Simulation summary

Q: What does MACE-MPA-0 (machine-learned potential) give for Ti₄Si₃Ge in P2/m (under 10 GPa)?
A: The volume is 13.8 Å³ per atom.

Task: estimate the PBE+D3(BJ) result for CdZnO2 in P3m1.
Answer: volume 14.2 Å³ per atom

Q: What does PET-OMAD-S (machine-learned potential) give for tin silicide (SnSi₃) in R3m?
A: The volume is 23.3 Å³ per atom.

Q: What does PBE give for AsVTe₄ in Cmmm (under 0.5 GPa)?
A: The volume is 29.6 Å³ per atom.

Task: estimate the PBEsol result for HfNbTi2Si4 in Pmmm (-1.6% biaxial strain in the (100) plane).
Answer: volume 15.0 Å³ per atom

Q: What does WC give for intermetallic TiCoBi in F4̄3m?
A: The volume is 17.6 Å³ per atom.

Task: estimate the GFN1-xTB (tight binding) result for GeSi5 in Pmma (-2.4% uniaxial strain along [010]).
Answer: volume 22.1 Å³ per atom

Q: What does PBE give for gadolinium indate (GdInO₃) in C2/m?
A: The volume is 15.0 Å³ per atom.
Experimentally, GdInO3 (P63cm) has a volume of 14.27 Å³/atom (273 K, diffraction).

Q: What does CHGNet 0.3.0 (machine-learned potential) give for BiSbSTe₂ in Pm (remark: doubtful: it relaxed to a cell whose proportions differ from the given one's by over 8%)?
A: The volume is 36.1 Å³ per atom.

Q: What does PET-OMAD-S (machine-learned potential) give for Ti5Nb in Pmm2 (-1% biaxial strain in the (001) plane)?
A: The volume is 16.5 Å³ per atom.

Task: estimate the SevenNet-l3i5 (machine-learned potential) result for Ga7P2As5 in R3m.
Answer: volume 22.8 Å³ per atom

Task: estimate the PBE result for TiWO5 in Amm2 (+4.5% uniaxial strain along [001]).
Answer: volume 13.5 Å³ per atom

Task: estimate the PET-OMAD-S (machine-learned potential) result for hafnium nickel silicide (HfNi₂Si₂) in I4/mmm.
Answer: volume 13.3 Å³ per atom

Task: estimate the MACE-MPA-0 (machine-learned potential) result for Pb6HgZnSe8 in P2/m (-2.4% biaxial strain in the (001) plane).
Answer: volume 29.1 Å³ per atom

Q: What does PBE give for zincblende SiGe in F4̄3m?
A: The volume is 22.1 Å³ per atom.

Task: estimate the PBEsol result for platinum silicide (Pt₇Si₄) in Imm2 (+1% isotropic strain within the (100) plane).
Answer: volume 14.5 Å³ per atom

Q: What does rigid-ion Morse (force field) give for magnesium zinc oxide (MgZn₃O₄) in I4̄2m?
A: The volume is 11.8 Å³ per atom.

Task: estimate the PBEsol result for lanthanum titanium aluminum oxide (La₃Ti₂AlO₉) in P4/mmm (-1% isotropic strain within the (100) plane).
Answer: volume 11.4 Å³ per atom

Q: What does TPSS give for CuAu-ordered Ga₂AsSb in P4̄m2?
A: The volume is 26.3 Å³ per atom.

Q: What does PBEsol give for SrSi2 in P4132 (+0.75% biaxial strain in the (001) plane)?
A: The volume is 23.0 Å³ per atom.
Experimentally, unstrained SrSi2 (P4332) has a volume of 23.26 Å³/atom (diffraction).

Q: What does SevenNet-0 (machine-learned potential) give for strontium zirconium titanium oxide (Sr₃ZrTi₂O₉) in P4/mmm?
A: The volume is 13.2 Å³ per atom.

Task: estimate the PBEsol result for Li2HfMoO6 in R3.
Answer: volume 10.5 Å³ per atom

Task: estimate the r2SCAN+D3(BJ) result for In₂SeS in R3m.
Answer: volume 28.0 Å³ per atom

Task: estimate the PET-MAD-S 1.6 (machine-learned potential) result for intermetallic Mo₃IrCuAl₃ in P3m1 (-2% isotropic strain within the (0001) plane).
Answer: volume 15.2 Å³ per atom